{"compound": "Ca2ZnGa3Al4", "space_group": "P-4m2", "method": "PBEsol", "remark": "without LO-TO splitting", "highest optical phonon frequency at Γ [cm-1]": 348}
{"compound": "MgNi3S4", "space_group": "P-43m", "system": "[001]–[110] shear strain: +4.5%", "method": "r2SCAN", "DOS near EF (about ±0.2 eV) [states/eV per atom]": 0.796, "ΔE vs. the undeformed cell [meV/atom]": 2.592, "stress in shear [GPa]": 1.076}
{"compound": "CdO", "space_group": "Fm-3m", "system": "-1.6% (001) biaxial strain", "method": "HISS", "average volume per atom [Å³ per atom]": 12.6, "measured": "unstrained CdO (Fm-3m): volume = 12.94 Å³/atom (diffraction)"}
{"compound": "PdIn", "space_group": "R-3m", "method": "PET-OMAD-S (machine-learned potential)", "average volume per atom [Å³ per atom]": 17.1}
{"compound": "H4SnNBr3", "space_group": "R3", "method": "PBEsol", "Debye temperature (elastic) [K]": 153.8}
{"compound": "HfTa2Mo", "space_group": "P4/mmm", "method": "N12", "Debye temperature (elastic) [K]": 162.2}
{"compound": "wolframite-type MgMoO4", "system": "at 2 GPa", "method": "DD-RSH-CAM", "calculated Eg [eV]": 5.11, "measured": "MgMoO4 (C2/m): optical gap = 4.97 eV (the energy at which the edge's Urbach tails converge, from 100 to 500 K, by optical absorption, on a single crystal)"}
{"compound": "AlZr2Sn", "space_group": "I4/mmm", "method": "MACE-MPA-0 (machine-learned potential)", "remark": "without LO-TO splitting", "highest optical phonon frequency at Γ [cm-1]": 242}
{"compound": "TiMo2AlC2 MAX phase", "method": "vdW-DF3-opt1", "DOS near EF (about ±0.4 eV) [states/eV per atom]": 0.446}
{"compound": "LiHfIrGe", "space_group": "F-43m", "method": "PBEsol", "conduction-band effective mass [m_0]": 0.38}
{"compound": "Cd3Zn4O7", "space_group": "R3m", "method": "SevenNet-l3i5 (machine-learned potential)", "softest optical mode frequency at q = 0 (negative if unstable) [cm-1]": 25.05}
{"compound": "InB3N4", "space_group": "Pm", "method": "sX-LDA", "calculated Eg [eV]": 1.16}
{"compound": "KLi6AsO6", "space_group": "R-3m", "method": "PET-OMAD-S (machine-learned potential)", "stiffness matrix element C44 [GPa]": 62.09, "Voigt-Reuss-Hill Poisson ratio ν_VRH": 0.255, "polycrystalline longitudinal sound velocity [km s⁻¹]": 7.177, "vt (polycrystal) [km s⁻¹]": 4.116, "Debye temperature (elastic) [K]": 646.8}
{"compound": "CuAg4In3", "space_group": "P-6m2", "method": "PET-OMat-S (machine-learned potential)", "ΔHf [eV/atom]": 0.09}
{"compound": "BaNiZn", "space_group": "P-6m2", "method": "PET-OMat-S (machine-learned potential)", "B0 [GPa]": 42}
{"compound": "YVO4", "space_group": "Cmcm", "method": "HSE06", "calculated Eg [eV]": 4.88, "measured": "YVO4 (I41/amd): optical gap = 4.0 eV (absorption edge, approximate)"}
{"compound": "Sn2GePb5", "space_group": "Pm", "system": "+4.5% (001) biaxial strain", "method": "PBEsol", "length of lattice vector a [Å]": 8.540, "b [Å]": 4.907, "cell parameter along the c axis [Å]": 8.011, "density ρ [g/cc]": 7.132, "nearest-neighbor distance averaged over all atoms [Å]": 2.849, "shortest Sn–neighbor distance in the first coordination shell [Å]": 2.835}
{"compound": "SnSeTe", "space_group": "C2/m", "system": "cell parameters taken from PtSeTe", "method": "PBEsol", "softest optical mode frequency at q = 0 (negative if unstable) [cm-1]": 39.24}
{"compound": "Cd2SnSiP4", "space_group": "I-42m", "method": "r2SCAN", "remark": "doubtful", "hole eff. mass (directional harmonic avg.) [m_0]": 0.203}
{"compound": "CaSiF6", "space_group": "Fm-3m", "method": "r2SCAN", "remark": "doubtful", "hole eff. mass (directional harmonic avg.) [m_0]": 4.827}
{"compound": "Ta2NbRu", "space_group": "Fm-3m", "method": "rMS-RPBEl", "DOS near EF (about ±0.2 eV) [states/eV per atom]": 0.638, "avg. Fermi velocity vF [10⁵ m/s]": 5.003}
{"compound": "Au5Pb", "space_group": "R32", "method": "r2SCAN", "remark": "without LO-TO splitting", "highest optical phonon frequency at Γ [cm-1]": 121}
{"compound": "AlGe2Sb", "space_group": "I-42d", "method": "HISS", "remark": "doubtful", "conduction-band effective mass [m_0]": 0.29}
{"compound": "B2 ScIr", "space_group": "Pm-3m", "method": "PBEsol", "B0 [GPa]": 184}
{"compound": "Ta2W2Cu", "space_group": "I4/mmm", "method": "PBEsol", "stiffness matrix element C33 [GPa]": 303.6, "stiffness matrix element C44 [GPa]": 100.1, "Voigt-Reuss-Hill Poisson ratio ν_VRH": 0.342, "polycrystalline longitudinal sound velocity [km s⁻¹]": 4.633, "vt (polycrystal) [km s⁻¹]": 2.270, "Debye temperature (elastic) [K]": 303.4}
{"compound": "NaBaSF", "space_group": "P4/nmm", "system": "+2.4% [001] uniaxial strain", "method": "PBEsol", "remark": "without LO-TO splitting", "highest optical phonon frequency at Γ [cm-1]": 317}
{"compound": "BaCaN4", "space_group": "C2", "system": "-3% (001) biaxial strain", "method": "PBEsol", "remark": "without LO-TO splitting", "highest optical phonon frequency at Γ [cm-1]": 1603}
{"compound": "CoSn2", "space_group": "I4/mcm", "system": "+1.2% [100] uniaxial strain", "method": "r2SCAN", "softest optical mode frequency at q = 0 (negative if unstable) [cm-1]": 98.30}
{"compound": "Ti6InSn", "space_group": "P-6m2", "method": "PBEsol", "average volume per atom [Å³ per atom]": 17.4}
{"compound": "MgY3N", "space_group": "Pm-3m", "method": "PBEsol", "remark": "without LO-TO splitting", "highest optical phonon frequency at Γ [cm-1]": 348}
{"compound": "Ag2CaGeCl6", "space_group": "R3", "method": "MACE-MPA-0 (machine-learned potential)", "stiffness matrix element C44 [GPa]": 7.68, "Voigt-Reuss-Hill Poisson ratio ν_VRH": 0.397, "polycrystalline longitudinal sound velocity [km s⁻¹]": 3.644, "vt (polycrystal) [km s⁻¹]": 1.509, "Debye temperature (elastic) [K]": 171.4}
{"compound": "Ba2CuZnAl2", "space_group": "P-6m2", "method": "HSE06", "DOS near EF (about ±0.2 eV) [states/eV per atom]": 0.740}